Calculated properties

r²SCAN gives orthorhombic GeSb2Se2Te2 in Imm2, No. 44 an a-axis length of 5.888 Å, a length of lattice vector b of 5.949 Å, a lattice parameter c of 12.02 Å, a mass per unit volume of 5.750 g/cm3 and an average nearest-neighbor distance of 2.697 Å.
Measurements on RuSn2 (I4/mcm) at ambient pressure find a = 6.389, c = 5.693 Å (diffraction). r²SCAN gives RuSn2 in I4/mcm (at 20 GPa) an a-axis length of 6.157 Å, a lattice parameter c of 5.549 Å, a mass per unit volume of 10.69 g/cm3, an average nearest-neighbor distance of 2.694 Å, a min. Ru–1NN distance of 2.694 Å and a longest Ru bond length in the first coordination shell of 2.774 Å.
In experiments on GaSe (P-6m2), a = 3.755, c = 15.946 Å (ε (2H)). In experiments on GaSe (hexagonal, P63/mmc), the density is 5.03 g/cm³. PBE+D3(BJ) gives hexagonal gallium selenide in P-6m2, No. 187 an a-axis length of 3.774 Å, a lattice parameter c of 15.84 Å, a mass per unit volume of 5.055 g/cm3, an average nearest-neighbor distance of 2.460 Å and a shortest Ga nearest-neighbor distance of 2.443 Å.
r²SCAN predicts that monoclinic ordered Ge0.5Si0.5O2 in C2, No. 5 has an a-axis length of 12.45 Å, a length of lattice vector b of 5.066 Å, a lattice parameter c of 8.514 Å, a mass per unit volume of 2.753 g/cm3, an average nearest-neighbor distance of 1.656 Å and a lattice parameter β (conventional cell) of 132.3 deg.
GGA-PBE gives monoclinic BiAgAsI in Pm, No. 6 (pressure: 1.5 GPa) an a-axis length of 4.196 Å, a length of lattice vector b of 4.179 Å, a lattice parameter c of 12.87 Å, a mass per unit volume of 7.738 g/cm3, an average nearest-neighbor distance of 2.844 Å and a mean first-shell distance at the As site of 2.815 Å.
PBE+D3(BJ) gives HfSSe in Pm (-0.5% biaxial strain in the (001) plane) an a-axis length of 6.293 Å, a length of lattice vector b of 3.641 Å, a lattice parameter c of 11.91 Å, a mass per unit volume of 7.049 g/cm3, an average nearest-neighbor distance of 2.572 Å and a min. Se–1NN distance of 2.645 Å.
Experimentally, RbAlO2 (Fd-3m) has a = 7.91 Å (diffraction). GGA-PBE predicts that cubic rubidium aluminate in Fd-3m, No. 227 has an a-axis length of 8.126 Å, a mass per unit volume of 3.577 g/cm3 and an average nearest-neighbor distance of 2.162 Å.
When TiSO5 (Pnma) is measured, a = 10.953, b = 5.152, c = 6.426 Å (298 K, diffraction, on the paper's own axes). When unstrained TiSO5 (orthorhombic, Pmn21) is measured, the density is 2.96 g/cm³. GGA-PBE predicts that TiSO5 in Pnma (+0.8% biaxial strain in the (100) plane) has an a-axis length of 11.14 Å, a length of lattice vector b of 5.347 Å, a lattice parameter c of 6.703 Å, a mass per unit volume of 2.661 g/cm3, an average nearest-neighbor distance of 1.570 Å and a min. S–1NN distance of 1.467 Å.
GGA-PBE predicts that monoclinic Ge5Si9 in C2, No. 5 (ε_biax = +0.8% in the (001) plane) has an a-axis length of 12.56 Å, a length of lattice vector b of 5.616 Å, a lattice parameter c of 8.768 Å, a mass per unit volume of 3.340 g/cm3, an average nearest-neighbor distance of 2.404 Å and a min. Si–1NN distance of 2.380 Å.
r²SCAN gives tetragonal NbLaBa2O6 in P4/mmm, No. 123 (pressure: 7.5 GPa) an a-axis length of 4.288 Å, a lattice parameter c of 8.588 Å, a mass per unit volume of 6.337 g/cm3, an average nearest-neighbor distance of 2.243 Å and a mean bond length between the La site and its 6 nearest neighbours of 2.232 Å.
r²SCAN predicts that W3Mo5N8 in P3m1 (at 2 GPa) has an a-axis length of 2.845 Å, a lattice parameter c of 22.94 Å, a mass per unit volume of 11.81 g/cm3, an average nearest-neighbor distance of 2.151 Å, a min. W–1NN distance of 2.122 Å and a longest W bond length in the first coordination shell of 2.253 Å.
GGA-PBE gives Ni4Zn in R-3m (-2.4% uniaxial strain along [0001]) an a-axis length of 2.555 Å, a lattice parameter c of 29.83 Å, a mass per unit volume of 8.867 g/cm3, an average nearest-neighbor distance of 2.465 Å, a min. Zn–1NN distance of 2.509 Å and a longest Zn bond length in the first coordination shell of 2.555 Å.
DFT-LDA gives Ga4NAsSb2 in R3m an a-axis length of 3.936 Å, a lattice parameter c of 39.40 Å, a mass per unit volume of 5.763 g/cm3 and an average nearest-neighbor distance of 2.307 Å.
GGA-PBEsol predicts that Sc2In3GaN6 in Cm (+1.2% biaxial strain in the (001) plane) has an a-axis length of 10.24 Å, a length of lattice vector b of 4.621 Å, a lattice parameter c of 6.341 Å, a mass per unit volume of 6.878 g/cm3, an average nearest-neighbor distance of 2.200 Å and a min. N–1NN distance of 2.167 Å.
GGA-PBEsol gives tetragonal BiLa2 in I4/mmm, No. 139 an a-axis length of 4.624 Å, a lattice parameter c of 18.33 Å, a mass per unit volume of 8.249 g/cm3, an average nearest-neighbor distance of 3.322 Å, a min. Bi–1NN distance of 3.348 Å and a longest Bi bond length in the first coordination shell of 3.429 Å.
GGA-PBEsol predicts that trigonal Ga2InN3 in P3m1, No. 156 has an a-axis length of 3.292 Å, a lattice parameter c of 16.21 Å, a mass per unit volume of 6.468 g/cm3, an average nearest-neighbor distance of 1.971 Å, a min. Ga–1NN distance of 1.924 Å and a longest Ga bond length in the first coordination shell of 1.996 Å.